Computed values

Task: estimate the SevenNet-0+D3(BJ) (machine-learned potential) result for rhombohedral In7PAs6 (R3m) (-2% uniaxial strain along [11-20]) (remark: without LO-TO splitting).
Answer: maximum zone-center phonon frequency (no LO-TO splitting) 313 cm-1

Q: What does GGA-PBEsol give for tetragonal MoAs (molybdenum monoarsenide) (P4/nmm) (on the lattice of MoSi) (remark: without LO-TO splitting)?
A: The maximum zone-center phonon frequency (no LO-TO splitting) is 306 cm-1.

Q: What does MACE-MPA-0 (machine-learned potential) give for monoclinic Cu2CdSnSeTe3 (Cm) (+3% uniaxial strain along [010], other dimensions held) (remark: without LO-TO splitting)?
A: The maximum zone-center phonon frequency (no LO-TO splitting) is 180 cm-1.

Q: What does r²SCAN give for orthorhombic Ra2YSbO6 (Immm) (on the lattice of Ra2YBiO6) (remark: without LO-TO splitting)?
A: The maximum zone-center phonon frequency (no LO-TO splitting) is 662 cm-1.

Task: estimate the r²SCAN result for tetragonal Fr2NbSeCl5 (I4mm) (remark: without LO-TO splitting).
Answer: maximum zone-center phonon frequency (no LO-TO splitting) 339 cm-1

Q: What does GGA-PBEsol give for rhombohedral NaYIn2I6 (R3) (remark: without LO-TO splitting)?
A: The maximum zone-center phonon frequency (no LO-TO splitting) is 158 cm-1.

Q: What does r²SCAN give for rhombohedral PdNiSn4 (R-3m) (on the lattice of CoNiSn4) (remark: without LO-TO splitting)?
A: The maximum zone-center phonon frequency (no LO-TO splitting) is 206 cm-1.

Task: estimate the r²SCAN result for rhombohedral Sn3Si5Ge8 (R3m) (remark: without LO-TO splitting).
Answer: maximum zone-center phonon frequency (no LO-TO splitting) 397 cm-1

Q: What does MACE-MPA-0 (machine-learned potential) give for ScRh2NiB (P4/mmm) (-1.5% biaxial strain in the (110) plane) (remark: without LO-TO splitting)?
A: The maximum zone-center phonon frequency (no LO-TO splitting) is 584 cm-1.

Q: What does r²SCAN give for monoclinic PbCl2 (lead chloride) (P21/m) (remark: without LO-TO splitting)?
A: The maximum zone-center phonon frequency (no LO-TO splitting) is 193 cm-1.

Q: What does r²SCAN give for tetragonal LiCd2GaS4 (I-42m) (on the lattice of LiZn2GaS4) (remark: without LO-TO splitting)?
A: The maximum zone-center phonon frequency (no LO-TO splitting) is 495 cm-1.

Q: What does PET-OMAD-S (machine-learned potential) give for Ca4P2O (I4/mmm) (remark: without LO-TO splitting)?
A: The maximum zone-center phonon frequency (no LO-TO splitting) is 461 cm-1.

Q: What does GGA-PBEsol give for tetragonal ScAuAg (I4mm) (+2% uniaxial strain along [110]) (remark: without LO-TO splitting)?
A: The maximum zone-center phonon frequency (no LO-TO splitting) is 224 cm-1.

Q: What does r²SCAN give for cubic Ba2HfZrO6 (Fm-3m) (-2% biaxial strain in the (001) plane) (remark: without LO-TO splitting)?
A: The maximum zone-center phonon frequency (no LO-TO splitting) is 862 cm-1.

Task: estimate the PET-OMat-S (machine-learned potential) result for rhombohedral Mg2SeTe (R3m) (-3.6% biaxial strain in the (0001) plane) (remark: without LO-TO splitting).
Answer: maximum zone-center phonon frequency (no LO-TO splitting) 304 cm-1

Task: estimate the PET-MAD-S 1.6+D3(BJ) (machine-learned potential) result for In3Ga5Se5S3 (P3m1) (remark: without LO-TO splitting).
Answer: maximum zone-center phonon frequency (no LO-TO splitting) 322 cm-1

Task: estimate the PET-OMat-S (machine-learned potential) result for tetragonal Ag2SbAlTe4 (I-4) (remark: without LO-TO splitting).
Answer: maximum zone-center phonon frequency (no LO-TO splitting) 276 cm-1

Q: What does r²SCAN give for CoNiGe2Si2 (R-3m) (remark: without LO-TO splitting)?
A: The maximum zone-center phonon frequency (no LO-TO splitting) is 330 cm-1.

Task: estimate the PET-MAD-S 1.6 (machine-learned potential) result for tetragonal NbCuRhAl (P4mm) (remark: without LO-TO splitting).
Answer: maximum zone-center phonon frequency (no LO-TO splitting) 316 cm-1

Q: What does vdW-DF3-opt2 give for cubic HfNbF6 (Fm-3m) (remark: doubtful: a missing or small moment may come from starting with too little spin, or none; without LO-TO splitting)?
A: The maximum zone-center phonon frequency (no LO-TO splitting) is 535 cm-1.

Task: estimate the PET-OMAD-S (machine-learned potential) result for orthorhombic Mo2RhIr (Pmmm) (remark: without LO-TO splitting).
Answer: maximum zone-center phonon frequency (no LO-TO splitting) 218 cm-1

Q: What does HSE give for monoclinic BaMgB2O5 (C2) (-1% biaxial strain in the (100) plane) (remark: without LO-TO splitting)?
A: The maximum zone-center phonon frequency (no LO-TO splitting) is 1401 cm-1.

Q: What does HSE give for hexagonal Hf2GaN (P63/mmc) (remark: without LO-TO splitting)?
A: The maximum zone-center phonon frequency (no LO-TO splitting) is 544 cm-1.

Task: estimate the LDA result for cubic Pd3In (Pm-3m) (+1.5% biaxial strain in the (111) plane, other dimensions held) (remark: without LO-TO splitting).
Answer: maximum zone-center phonon frequency (no LO-TO splitting) 198 cm-1

Task: estimate the optB88-vdW result for TiIrRhIn (I-4m2) (+1% biaxial strain in the (001) plane) (remark: without LO-TO splitting).
Answer: maximum zone-center phonon frequency (no LO-TO splitting) 218 cm-1

Task: estimate the PET-MAD-S 1.6 (machine-learned potential) result for tetragonal TiNbZn2 (P4/mmm) (remark: without LO-TO splitting).
Answer: maximum zone-center phonon frequency (no LO-TO splitting) 293 cm-1

Task: estimate the GGA-PBEsol result for orthorhombic Cu2In (Cmcm) (+0.5% biaxial strain in the (001) plane) (remark: without LO-TO splitting).
Answer: maximum zone-center phonon frequency (no LO-TO splitting) 223 cm-1

Task: estimate the GGA-PBEsol result for MoAu3Zn2 (P4/mmm) (remark: without LO-TO splitting).
Answer: maximum zone-center phonon frequency (no LO-TO splitting) 193 cm-1

Q: What does optB88-vdW give for rhombohedral GeCl3 (R-3) (remark: without LO-TO splitting)?
A: The maximum zone-center phonon frequency (no LO-TO splitting) is 399 cm-1.

Q: What does GGA-PBEsol give for orthorhombic CN (Pnnm) (remark: without LO-TO splitting)?
A: The maximum zone-center phonon frequency (no LO-TO splitting) is 1328 cm-1.
Experimentally, CN (Pbca) has a highest zone-centre phonon of 2340 cm⁻¹ (20 K, Raman spectroscopy).

Q: What does GGA-PBEsol give for tetragonal Au4Ga3 (I4/mmm) (remark: without LO-TO splitting)?
A: The maximum zone-center phonon frequency (no LO-TO splitting) is 228 cm-1.

Task: estimate the GGA-PBEsol result for AuCuSb2Se4 (I-4) (remark: without LO-TO splitting).
Answer: maximum zone-center phonon frequency (no LO-TO splitting) 182 cm-1